First-principles data

Q: What does DFT (r2SCAN) give for ScPt2In in Fm-3m?
A: The spectral bandwidth of optical hyperbolicity is 0.00 eV, the CIELAB chroma C*ab is 30, the CIELAB lightness is 75, the a* is 18, the CIELAB b* is 24 and the lowest of the three principal plasma energies is 6.45 eV.

Q: What does r2SCAN+rVV10 give for Ti2N2Se in Immm, No. 71?
A: The enthalpy of formation is -1.57 eV/atom.

Q: What does DFT (PBEsol) give for PbZr2C MAX phase?
A: The room-temperature resistivity is 17.9 uOhm cm.

Task: estimate the DFT (r2SCAN) result for AgSbSe2 in C2/c, No. 15.
Answer: net magnetic moment μ 0.00 μB per atom

Task: estimate the DFT (r2SCAN) result for Li3Ca4RhN4 in Pm.
Answer: enthalpy of formation -0.65 eV/atom

Q: What does DFT (r2SCAN) give for Ba4MoO12P2 in P-3m1, No. 164?
A: The enthalpy of formation is -2.98 eV/atom.

Task: estimate the hybrid DFT (HSE06) result for BeRb2Se2 in Ibam, No. 72.
Answer: calculated lowest direct bandgap 3.73 eV

Task: estimate the DFT (PBEsol) result for Bi2PbAgRb4 in Pma2, No. 28.
Answer: enthalpy of formation -0.27 eV/atom

Task: estimate the r2SCAN+rVV10 result for LiY3Ir2I2 in R-3m.
Answer: volume 25.9 Å^3/atom

Task: estimate the hybrid DFT (HSE06) result for NaGe2N3 in Cmc21, No. 36.
Answer: calculated bandgap energy 4.07 eV

Task: estimate the r2SCAN+rVV10 result for PtLi8N2 in P6/mmm, No. 191.
Answer: enthalpy of formation -0.35 eV/atom

Q: What does r2SCAN linear response, mean field give for VMnTe2 in R-3m, No. 166 (transition: Néel)?
A: The Néel temperature in the mean-field approximation (linear response) is 259 K.

Task: estimate the r2SCAN+rVV10 result for Ca3SbI3 in Pm-3m, No. 221.
Answer: me* 0.45 m_0

Task: estimate the hybrid DFT (HSE06) result for WSeS in P-6m2.
Answer: calculated lowest direct bandgap 1.29 eV
Measurements on WSeS (alloy, P63/mmc) find an optical gap of 1.77 eV (1 layer, micro-photoluminescence peak).

Task: estimate the r2SCAN+rVV10 result for Ac2CaBaTe4 in R-3m, No. 166.
Answer: calculated density 6.41 g/cm3, energy above the convex hull of competing phases 23 meV/atom, E_coh per atom 4.64 eV/atom and electronic DOS g(EF) 0.44 per eV per atom

Q: What does r2SCAN+rVV10 give for Hg3Cl2 in C2/m?
A: The enthalpy of formation is -0.57 eV/atom.